Task: estimate the PBEsol result for NaAuRe₂O₈ (I-4, No. 82) (under 6 GPa pressure).
Answer: volume 12.3 Å³/atom

Q: What does SevenNet-l3i5 (machine-learned potential) give for ordered Hf₀.₇₅Ti₀.₂₅O₂ (Cmmm, No. 65)?
A: The lowest optical phonon at the zone centre (negative if imaginary) is -242.1 cm⁻¹.

Q: What does PET-OMAD-S (machine-learned potential) give for YScBN3 (I4mm)?
A: The formation energy is -0.80 eV/atom.

Task: estimate the GFN1-xTB (tight binding) result for NbWMoS₆ (Cm, No. 8) (+2% isotropic strain within the (100) plane).
Answer: density of states within about 0.2 eV of the Fermi level 0.643 states/eV per atom

Task: estimate the r²SCAN+rVV10 result for trigonal Se (uniaxial [11-20] strain of -0.75%) (remark: doubtful: it relaxed to a cell whose proportions differ from the given one's by over 8%; without LO-TO splitting).
Answer: highest zone-center phonon 230 cm-1
Measurements on unstrained Se (trigonal, P3121) find a highest zone-centre phonon of 29.5 meV (A1 mode, Raman).

Q: What does PBEsol give for LaYSc₂O₆ (P-3m1, No. 164)?
A: The electron effective mass is 0.94 m_e.

Q: What does LDA give for AlB₂N₃ (Cm, No. 8)?
A: The calculated smallest direct gap is 3.398 eV.

Q: What does PBEsol give for ordered Ba₀.₇₅Sr₀.₂₅MoO₄ (P1, No. 1) (biaxially strained by +1.5% in the (010) plane, cell otherwise fixed)?
A: The calculated smallest direct gap is 3.941 eV.

Q: What does r2SCAN give for Pd?
A: The volume is 15.0 Å³/atom.
In the lab, Pd (Fm-3m) shows a volume of 14.71 Å³/atom (diffraction).

Task: estimate the PBEsol result for cubic SrTiO₃ (biaxially strained by +3% in the (001) plane, cell otherwise fixed).
Answer: lowest optical phonon at the zone centre (negative if imaginary) -227.8 cm⁻¹ and mean electronic relative permittivity 6.478
In experiments on unstrained SrTiO3 (Pm-3m), the electronic permittivity is 6.1 (refractive index squared).

Q: What does PW91 give for Sr₂TiNbSe₆ (P4/mmm, No. 123) (remark: without LO-TO splitting)?
A: The highest zone-center phonon is 242 cm-1.

Task: estimate the LDA result for Ti (Im-3m).
Answer: density of states within about 0.2 eV of the Fermi level 2.040 states/eV per atom and mean Fermi velocity 3.271 10⁵ m/s

Task: estimate the rev-vdW-DF2 result for Hf₂TiS₃Se₃ (Cm, No. 8) (-1.5% isotropic strain within the (001) plane).
Answer: energy relative to the unstrained cell 5.176 meV/atom and mean in-plane stress, positive in tension -2.376 GPa

Task: estimate the PBE0@PBE result for In₂Ga₃B₃N₈ (Pm, No. 6).
Answer: calculated band gap 2.22 eV

Q: What does PBE give for barium monoferrite (BaFe₂S₄) (uniaxially strained by +2% along [100], zero transverse strain)?
A: The calculated band gap is 0.52 eV.

Task: estimate the LDA result for willemite-II Si3N4 (I-43d) (+1% biaxial strain in the (001) plane).
Answer: volume 9.5 Å³/atom
In the lab, unstrained Si3N4 (P63/m) shows a volume of 10.39 Å³/atom (200 K, diffraction).

Task: estimate the PBEsol result for Ti₂WAl₅ (Pmm2, No. 25) (-2% isotropic strain within the (001) plane).
Answer: density of states within about 0.2 eV of the Fermi level 0.597 states/eV per atom, energy relative to the unstrained cell 7.648 meV/atom and mean in-plane stress, positive in tension -4.078 GPa

Q: What does PBEsol give for Ti4Si3Ge (Pmmm) (+2% biaxial strain in the (010) plane, other dimensions held) (remark: doubtful)?
A: The energy relative to the unstrained cell is 10.69 meV/atom.

Q: What does PBEsol give for Co₄Pd₃Ni (Amm2, No. 38) (-2% isotropic strain within the (001) plane) (remark: doubtful)?
A: The energy relative to the unstrained cell is 11.63 meV/atom.

Task: estimate the PBEsol result for TiCrAlC (P3m1, No. 156) (uniaxial [0001] strain of +3%).
Answer: lattice constant a 2.898 Å, lattice constant c 26.98 Å, density 4.700 g/cm³, mean distance to the nearest neighbour 2.187 Å, shortest distance from Ti to its first shell of neighbours 2.071 Å and longest distance from Ti to its first shell of neighbours 2.075 Å

Q: What does PBE give for B2 CoFe (remark: doubtful: the cells may differ in a second way, such as a distortion that only some of them made, so their differences needn't come from the stated change)?
A: The volume is 11.5 Å³/atom.
In experiments on CoFe (Pm-3m), the volume is 11.66 Å³/atom (diffraction).

Q: What does LDA give for MoReS₃Se (Pm, No. 6)?
A: The density of states within about 0.4 eV of the Fermi level is 0.409 states/eV per atom.

Q: What does PBEsol give for monoclinic GaAlO3 (C2/m)?
A: The lattice constant a is 12.02 Å, the lattice constant b is 2.963 Å, the lattice constant c is 5.728 Å, the density is 4.859 g/cm³, the mean distance to the nearest neighbour is 1.847 Å and the β of the conventional cell is 104.2 °.

Task: estimate the LDA result for NaLaTi2O6 (Pmm2) (at 2.5 GPa) (remark: doubtful).
Answer: hole mass (harmonic mean over directions) 1.193 m_e